Task: estimate the r2SCAN result for TiTa2Nb3 (P4/mmm) (-1.5% uniaxial strain along [110]).
Answer: N(E) within ~0.2 eV of E_F 1.613 states/eV per atom, E_strained − E_unstrained 1.133 meV atom⁻¹ and σ_uniaxial (tensile > 0) -1.366 GPa

Q: What does SOGGA11 give for SrGeF (R-3m) (remark: doubtful: it relaxed to a cell whose proportions differ from the given one's by over 8%)?
A: The volume per atom is 24 Å^3/atom.

Measurements on FeAl (Pm-3m) find an ordered moment of 0 μB (for Fe).
Task: estimate the AM05 result for FeAl (Imma).
Answer: N(E) within ~0.2 eV of E_F 0.830 states/eV per atom, average Fermi velocity 2.842 10⁵ m/s, DOS spin polarization near E_F -36.99 % and maximum site-projected spin moment 1.761 μB

Q: What does SCAN+rVV10 give for BaScSiF (P4/nmm) (+1.5% (100) biaxial strain, out-of-plane dimension fixed)?
A: The calculated band-gap energy is 0.9 eV.

Task: estimate the HISS result for SnMoS4 (R3m).
Answer: calculated band-gap energy 0.5 eV

Q: What does PET-OMat-S+D3(BJ) (machine-learned potential) give for K2PdS2 (Immm)?
A: The ΔH_f is -1.0 eV/atom.

Task: estimate the r2SCAN result for Mg5S3SeTe (Imm2) (sheared by +4.5% between the [100] and [010] axes).
Answer: calculated minimum direct band gap 2.512 eV

Task: estimate the r2SCAN result for NiAg2Cu3 (P2/m).
Answer: ΔH_f 0.2 eV/atom